DFT results

[DFT-LDA] ZrZn2Ge (space group I4/mmm): N(E) within ~0.2 eV of EF = 0.504 states/eV per atom, avg. Fermi velocity vF = 4.726 10⁵ m/s
[HSE] Li2SiF6 (space group P-31m), on the lattice of Li2TiF6: calculated smallest valence-to-conduction band gap at the same k-point = 10.52 eV
[rSCAN] MgBe2ZnS4 (space group No. 111), (001)-plane biaxial strain: +2%: strain energy = 4.621 meV per atom, average in-plane stress (tensile positive) = 2.122 GPa
[r²SCAN] Rb4TlF5 (space group I4): volume = 22.2 A^3/atom
[r²SCAN] CdZn5S5Se (space group No. 156): ε(0) = 8.9
[r²SCAN] GaAl6P7 (space group No. 160), at the lattice parameters of GaAl6As7: mean NN distance = 2.457 angstrom, mean P-site bond distance (CN = 4) = 2.458 angstrom
[SevenNet-0 (machine-learned potential)] Pd3In (space group Pm-3m): wavenumber of the lowest-lying optical phonon at the Brillouin zone centre (negative if imaginary) = 103.0 cm⁻¹
[SevenNet-0 (machine-learned potential)] Mn2FeAl3 (space group No. 123): K0 = 150 GPa
[PET-OMat-S (machine-learned potential)] Ta2TiMo9 (space group No. 71): formation enthalpy = -0.13 eV/atom
[PET-MAD-S 1.6 (machine-learned potential)] CuIn3P2Te2 (space group No. 115): VRH shear modulus G = 24.46 GPa, Young's modulus E in the Hill approximation = 63.97 GPa, elastic stiffness c11 = 93.61 GPa, elastic stiffness c12 = 26.67 GPa, elastic stiffness c13 = 45.75 GPa, elastic stiffness c33 = 76.13 GPa
[HSE] Al5Bi2AsSe3 (space group No. 25): formation enthalpy = -0.52 eV/atom
[r²SCAN+D3(BJ)] ScBiSbInO6 (space group No. 146), at 2 GPa: calculated smallest valence-to-conduction band gap at the same k-point = 3.413 eV
[r²SCAN] KVOBr3Cl (space group No. 1) (remark: doubtful: two programs disagree under PBEsol): a-axis length = 4.264 angstrom
[MACE-MPA-0 (machine-learned potential)] MnAlSn (space group No. 107): wavenumber of the lowest-lying optical phonon at the Brillouin zone centre (negative if imaginary) = 117.0 cm⁻¹
[PBEsol+DMFT] Nb3CoAl3Si2 (space group No. 189): highest long-lived on-site d-electron moment in the paramagnetic (PM) phase = 0.121 μB, largest instantaneous d-electron local moment = 1.742 μB, QP mass enhancement = 1.175
[WC] YCd (space group R-3m): N(E) within ~0.4 eV of EF = 0.949 states/eV per atom
[GGA-PBEsol] RbAsS2 (space group No. 9): formation enthalpy = -0.64 eV/atom
[r²SCAN] stannite-type Cu2CdSnTe4, uniaxial strain ∥ [100]: +0.75%: unit-cell parameter c = 12.34 angstrom, D_calc = 5.950 g/cm^3, mean NN distance = 2.646 angstrom, minimum first-shell distance around Cu = 2.587 angstrom, longest Cu bond length in the first coordination shell = 2.588 angstrom, ⟨ε⊥⟩ = -0.279 %; vs measured: unstrained Cu2CdSnTe4 (I-42m): a = 6.198, c = 12.256 Å (powder); unstrained Cu2CdSnTe4 (tetragonal, I-42m): density = 6.1318 g/cm³ (calculated from lattice parameters, X-ray diffraction)
[GGA-PBEsol] LaSF (space group Pnma): volume = 21.9 A^3/atom; vs measured: LaSF (P4/nmm): volume = 19.09 Å³/atom (diffraction)
[r²SCAN+SOC] YTi3 (space group No. 63), at the lattice parameters of ScTi3: N(E) within ~0.2 eV of EF = 0.863 states/eV per atom
[PET-OMAD-S (machine-learned potential)] MgSeO4 (space group No. 63): mean phonon thermal conductivity κph at a temperature of 300 K = 7.337 W/(m·K), orientation-averaged phonon thermal conductivity at 300 K for isotopically pure material = 7.435 W/(m·K)
[GGA-PBEsol] CuBiW2O8 (space group P1), -1% biaxial strain in the (001) plane: longest Cu bond length in the first coordination shell = 1.810 angstrom, εzz (z normal to the (001) plane) = 1.238 %
[PET-MAD-S 1.6+D3(BJ) (machine-learned potential)] gray Se, uniaxial strain ∥ [0001]: +2%: volume = 27.5 A^3/atom; vs measured: unstrained Se (P3121): volume = 27.26 Å³/atom (diffraction)
[GGA-PBEsol] L21 MnCo2Sn, uniaxial strain ∥ [110]: -3% (remark: without LO-TO splitting): highest-frequency Γ mode without LO–TO splitting = 266 cm⁻¹